Compound & Symmetry & Case & Method & Remark & Result & lab value \\
\hline
Mo1 Ni4 Pt1 & F$\bar{4}$3m & neutral platinum-site vacancy, 24-atom cell & rev-vdW-DF2 & - & density of states within about 0.4 eV of the Fermi energy 1.050 states/eV per atom & - \\
RuPd5GeSi2 & Amm2 & (110) surface, 3.5 Å film & r²SCAN+SOC & - & E$_{vac}$ − E$_{F}$ 4.56 eV & - \\
Al2 Rh1 & Fm$\bar{3}$m & - & MACE-MPA-0 (machine-learned potential) & - & isotropic aggregate V$_{P}$ 5.720 km s⁻¹; S-wave velocity of the polycrystalline material 2.709 km s⁻¹; elastic Debye temperature θ$_{D}$ 354.0 K & - \\
Mo7 V5 & C2/m & - & r²SCAN+SOC & doubtful: it includes the strain energy of another functional's geometry & E$_{f}$ -0.12 eV atom⁻¹ & - \\
Ba2MgAg3Zn4 & P-4m2 & neutral Zn interstitial, 30-atom cell & LDA & - & density of states within about 0.4 eV of the Fermi energy 0.529 states/eV per atom & - \\
La1 Sc1 Zn2 & P4/mmm & neutral scandium-site vacancy, 32-atom cell & r2SCAN & - & average outward breathing displacement of the defect's nearest neighbours -0.106 angstrom; largest host-atom relaxation distance 0.154 angstrom & - \\
Fe2 Ge1 O5 & Cmcm & - & HSE06 & - & calculated band gap 2.52 eV & - \\
As2 Au4 Ba1 & C2/m & - & r2SCAN & - & volume per atom 24.7 A^3/atom & - \\
K1 Na1 O5 Sm1 Ta1 & P4/nmm & (100) surface plane, 11.3 Å film & PBEsol & - & average nearest-neighbor distance 2.080 angstrom; shortest interatomic distance 1.829 angstrom & - \\
Sr2FeTaO6 & Fm-3m & - & MS0 & not the ground state & maximum local spin moment 4.170 μB & - \\
Co3 Fe2 Ni4 Pt3 & P$\bar{1}$ & - & r2SCAN & - & density of states within about 0.4 eV of the Fermi energy 0.843 states/eV per atom; spin polarisation near the Fermi level -65.04 %; maximum local spin moment 3.190 μB; ΔE$_{mix}$ vs. P$\bar{1}$ FePt$_{3}$Ni$_{2}$ and P$\bar{1}$ FeCo$_{3}$Ni$_{2}$ -2.371 meV atom⁻¹ & - \\
Al2 C1 Ta3 & P4$_{1}$32 & - & MS1 & - & E$_{f}$ -0.43 eV atom⁻¹ & - \\
BaSn2Te3 & Pmc21 & - & PBEsol & without LO-TO splitting & highest Γ-point phonon frequency 146 cm^-1 & - \\
CeCu2In & Fm-3m & (110) surface, 4.7 Å film & PBEsol & - & spin polarisation near the Fermi level 76.10 %; maximum local spin moment 0.824 μB & - \\
smirnite (Bi$_{2}$TeO$_{5}$) & - & - & HSE06+D3(BJ) & doubtful: it includes the strain energy of another functional's geometry & E$_{f}$ -1.17 eV atom⁻¹ & - \\
Cr2GaN & P63/mmc & - & PBEsol & - & density of states within about 0.4 eV of the Fermi energy 0.999 states/eV per atom; spin polarisation near the Fermi level 5.13 %; maximum local spin moment 0.259 μB & ordered moment = 1.56 μB (for Cr, 6 K, neutron powder diffraction) \\
B1 Fe2 & I4/mcm & iron-site nickel, 1 in 16 & PBEsol+DMFT & - & maximum long-time d-shell magnetic moment in the paramagnetic phase 1.111 μB; maximum instantaneous local moment of a d shell 2.011 μB & - \\
C15 ScNi$_{2}$ & - & scandium-site yttrium, 1 in 8 & r2SCAN & doubtful: the average over energy may be far from the value at the Fermi level itself, and can even change the other way & density of states within about 0.4 eV of the Fermi energy 0.755 states/eV per atom & - \\
gamma′-Ni$_{3}$Al & - & nickel-site magnesium, 1 in 24 & r2SCAN & doubtful & energy of substitution 0.81 eV & - \\
As1 Nb3 P5 Ta3 & P1 & tantalum-site titanium (next to 4 As and 2 P), 1 in 12 & HSE06 & - & calculated energy separation between the highest filled and lowest empty states 0.000 eV & - \\
Cu2 Se3 Si1 & Cc & (010) surface plane, 17.4 Å film & PBEsol & - & VBM depth below vacuum 5.08 eV & - \\
Ta2PdSe6 & C2/m & As substituting for Se (site 3 of 3), 1 in 30 & r²SCAN+D3(BJ)-ATM & - & density of states within about 0.4 eV of the Fermi energy 0.195 states/eV per atom & - \\
Rh1 Sb2 Zr6 & P31m & neutral hydrogen at an interstitial site, 27-atom cell, from the pure elements & r2SCAN & - & formation energy E$_{f}$ -0.61 eV & - \\
Rh4 Sc5 Zr1 & P4/mmm & (110) surface plane, 6.8 Å film & PET-OMat-S (machine-learned potential) & - & surface energy per unit area 1.44 J/m^2 & - \\
Fe1 Pt1 Sb2 Zr2 & I$\bar{4}$2d & - & PBEsol & - & calculated band gap 1.07 eV & - \\
Li3 O4 Ta1 & P2/c & neutral lithium-site vacancy (site 4 of 6), 48-atom cell & r2SCAN & - & total spin moment m$_{s}$ of the cell 1 μB; maximum local spin moment 0.385 μB & - \\
Ga2 In2 S3 Te1 & P3m1 & sulfur-site bromine (site 1 of 3), 1 in 12 & rVV10 & doubtful & energy of substitution 0.49 eV & - \\
Mn1 Sb2 Sr1 & P4/nmm & (101) surface plane, 8.1 Å film & HSE06 & not the ground state & density of states within about 0.2 eV of the Fermi energy 0.281 states/eV per atom; spin polarisation near the Fermi level 1.69 %; maximum local spin moment 3.773 μB & - \\
Mg1 P1 Sn1 & - & (10$\bar{1}$1)-oriented slab, about 8 Å thick (on the ordered crystal's own axes), with Pb for the outermost Sn & r2SCAN & - & density of states within about 0.2 eV of the Fermi energy 0.474 states/eV per atom & - \\
Ti2TaNbC4 & Pmmm & B substituting for C (next to 2 Ta and 4 Ti), 1 in 16 & HSE06 & - & energy of substitution 0.63 eV & - \\
Ir2 Ti1 & Cmmm & (010) surface plane, 11.8 Å film & optB88-vdW & - & E$_{vac}$ − E$_{F}$ 4.58 eV & - \\
Eu2 O2 S1 & P$\bar{3}$m1 & - & PBEsol & - & density of states within about 0.4 eV of the Fermi energy 2.014 states/eV per atom; spin polarisation near the Fermi level 99.83 %; maximum local spin moment 6.099 μB & - \\